Calculated properties

Within DFT-PBE, CsLaTi₂O₆ (P4/mmm) (remark: doubtful) is found to have a directionally averaged hole effective mass (harmonic mean) of 1.685 m₀. Zr₂HfO₆ (P3̄m1) was studied in DFT-PBE, where its directionally averaged hole effective mass (harmonic mean) equals 0.716 m₀. cubic AlP (+1.6% biaxial strain in the (001) plane, other dimensions held) was studied in DFT (r2SCAN), where its directionally averaged hole effective mass (harmonic mean) equals 0.418 m₀, its strain energy equals 6.522 meV atom⁻¹ and its direction-averaged in-plane stress σip (positive for tension) equals 3.095 GPa. CdSnO₃ (R32) was studied in PBE+D3 (remark: doubtful), where its directionally averaged hole effective mass (harmonic mean) equals 1.811 m₀. Within mBJ, NaLaSn₂O₆ (Fm3̄m) (at 10 GPa) (remark: doubtful) is found to have a directionally averaged hole effective mass (harmonic mean) of 1.264 m₀. Within WC, Cu₂InScO₄ (P3̄m1) (remark: doubtful) is found to have a directionally averaged hole effective mass (harmonic mean) of 1.395 m₀. ringwoodite (Mg₂SiO₄) (-2% biaxial strain in the (001) plane) was studied in DFT-PBEsol (remark: doubtful), where its directionally averaged hole effective mass (harmonic mean) equals 5.179 m₀. Within DFT (r2SCAN), Ga4Al2P5As (Cm) (-2% biaxial strain in the (001) plane) is found to have a directionally averaged hole effective mass (harmonic mean) of 0.346 m₀. Within DFT (r2SCAN), CaGaGeH (P3m1) (-1% biaxial strain in the (0001) plane) is found to have a directionally averaged hole effective mass (harmonic mean) of 0.151 m₀, a strain energy of 2.262 meV atom⁻¹ and a direction-averaged in-plane stress σip (positive for tension) of -1.938 GPa. Sc₂AlN₃ (I4̄m2) was studied in DFT-PBEsol (remark: doubtful), where its directionally averaged hole effective mass (harmonic mean) equals 4.218 m₀. Within DFT-PBEsol, Si₂GeO₆ (C222) (remark: doubtful) is found to have a directionally averaged hole effective mass (harmonic mean) of 2.995 m₀. CdBi₄Te₇ (P3̄m1) was studied in DFT (LDA) (remark: doubtful: the gap is so narrow that the bands may be inverted), where its directionally averaged hole effective mass (harmonic mean) equals 0.146 m₀. Within DFT-PBEsol, GeSiAs₂O (Cc) (-2.4% biaxial strain in the (100) plane) is found to have a directionally averaged hole effective mass (harmonic mean) of 0.431 m₀, a strain energy of 4.051 meV atom⁻¹ and a direction-averaged in-plane stress σip (positive for tension) of -1.327 GPa. Measurements on unstrained NiPS3 (C2/m) find an ordered moment of 1.05 μB (for Ni, by neutron diffraction). Within PBE+D3(BJ), NiPS₃ (C2/m) (+2.25% shear strain between [100] and [010]) is found to have a directionally averaged hole effective mass (harmonic mean) of 0.764 m₀, a maximum site-projected spin moment of 1.078 Bohr magnetons, a strain energy of 1.546 meV atom⁻¹ and a shearing stress of 1.240 GPa. Within revPBE, Sr3GeSe4 (Pm-3m) is found to have a directionally averaged hole effective mass (harmonic mean) of 0.181 m₀, a Voigt–Reuss–Hill shear modulus of 24.95 GPa, a VRH-averaged elastic modulus E of 61.90 GPa, a C11 of 89.32 GPa and a C12 of 14.94 GPa. Al₂B₂N₃P (Pmm2) (at 1 GPa) was studied in SCAN (remark: doubtful), where its directionally averaged hole effective mass (harmonic mean) equals 0.883 m₀.